Simulation summary

- Au5Cd8 (space group I-43m), (100) surface: r2SCAN (remark: perhaps lowered by a distortion) surface energy γ 0.76 J/m2
- Na2SnSe3 (space group P21/c), (010) surface: r²SCAN+rVV10 surface energy γ 0.29 J/m2
- ZrCu2Si2 (space group I4/mmm, tetragonal), (114) facet: r2SCAN surface energy γ 1.51 J/m2
- Ra3Ga2O6 (space group I4/mmm, tetragonal): r2SCAN average volume per atom 16.5 Å³ per atom
- CdGaAsS (space group R3m, rhombohedral): DD-r²SCANH with spin-orbit coupling calculated electronic band gap 1.56 eV
- chalcopyrite-type CuPN2, (102) facet: HSE06, as a correction to r²SCAN+rVV10 (remark: a learned potential puts a cut that couldn't be used 0.13 J/m² lower) IP (HSE06, most stable facet) 5.97 eV, electron affinity (EA) from the HSE06 hybrid functional 2.70 eV
- Cu2GaAlSe4 (space group I-4): HSE06+D3 net magnetization 0.00 μ_B/atom
- CuMg2GaS4 (space group Pmn21, orthorhombic): HSE06 calculated min. direct gap 3.08 eV, bandgap calculated with spin–orbit coupling (SOC) 3.08 eV
- Ba3O (space group Cmme, orthorhombic), (001) facet: r2SCAN work function 2.42 eV
- CsPrHgSe3 (space group Cmcm, orthorhombic): r²SCAN+rVV10 average volume per atom 32.6 Å³ per atom; vs expt.: volume = 31.99 Å³/atom (153 K, diffraction)
- TiPtSi (space group Pnma, orthorhombic), P interstitial defect: r2SCAN binding energy for single-P insertion -3.14 eV, volume occupied by a single inserted P atom 18.6 Å³, net cell magnetic moment change ΔM for one added P atom 0.00 Bohr magnetons
- HfZr4N6 (space group C2/m, monoclinic), neutral N vacancy, nitrogen-rich environment: r2SCAN formation energy 3.75 eV
- Sc5GeTe5 (space group C2/m, monoclinic), (101) facet: r²SCAN+rVV10 work function 4.01 eV
- In2GeTe (space group I-42d, tetragonal): PBEsol bulk elastic modulus 42 GPa
- Rb2GeTe5 (space group I4/mcm, tetragonal): the study of doping limits (r²SCAN+rVV10, against HSE06's band edges) n-type doping limit below the conduction band minimum 0.23 eV
- Ta3Te2 (space group I4/mmm, tetragonal), (001) facet: r²SCAN+rVV10 surface energy γ 0.25 J/m2
- HfTeO5 (space group Cc, monoclinic): HSE06 calculated min. direct gap 3.11 eV
- La5O2NS4 (space group C2/m, monoclinic): HSE06 calculated electronic band gap 2.27 eV
- ZnTiNb2O8 (space group P2, monoclinic): r²SCAN+rVV10 electron DOS mass 8.06 m₀, hole density-of-states effective mass 5.40 m₀, smallest splitting between the lowest and next conduction bands near the conduction band minimum 0.10 eV, lightest principal electron mass 1.41 m₀, heaviest principal electron mass 28.64 m₀, energy separation between the CBM and the opposite-spin conduction band edge 0.00 eV
- Nb3Te2 (space group I4/mmm, tetragonal), (001) facet: RPBE DFT (RPBE) adsorption energy for H* 0.29 eV, DFT (RPBE) adsorption energy for Cl* 0.31 eV, RPBE adsorption energy of H relative to that of Cl -0.03 eV
- Sc5AsS4 (space group C2/m): r²SCAN+rVV10 (remark: 100% if the elements aren't told apart) largest {hkl} Wulff area fraction 67 %
- HfNi6Si4 (space group R-3m, rhombohedral), (20-25) facet, spin polarisation off: PBEsol surface energy γ 2.15 J/m2
- Hf4BN2 (space group C2/m, monoclinic), (31-1) facet: the study of adsorption in HSE06 (starting from r²SCAN's structures) DFT-HSE06 adsorption energy of atomic hydrogen -0.84 eV
- Th5Si4 (space group P41212, tetragonal), (221) facet: r2SCAN surface energy γ 1.31 J/m2
- NaInSe2 (space group R-3m): r²SCANh calculated electronic band gap 2.03 eV
- ZrNb2Tc (space group Immm, orthorhombic), (114) facet: r2SCAN work function 3.79 eV
- Ca2Ag5Zn5 (space group Cmmm, orthorhombic): r²SCAN+rVV10 net magnetization 0.00 μ_B/atom
- CsScW2O8 (space group P-3m1, trigonal): HSE06 calculated electronic band gap 5.87 eV
- BaSnP (space group P4/nmm, tetragonal): r²SCAN+rVV10 net magnetization 0.00 μ_B/atom
- Sr2MgTeO6 (space group C2/m): HSE06 minimum vertical separation between the two lowest conduction bands near the CBM (HSE06, up to 5 eV) 2.83 eV
- MoBe (space group Cmcm, orthorhombic): r2SCAN shear modulus μ 167 GPa, elastic modulus (E) 401 GPa
- Ag4Bi2O5 (space group Pnna, orthorhombic), (101) facet: r²SCAN+rVV10 depth of the conduction band minimum below the vacuum level in semilocal DFT 3.03 eV, IE (semilocal DFT) 5.01 eV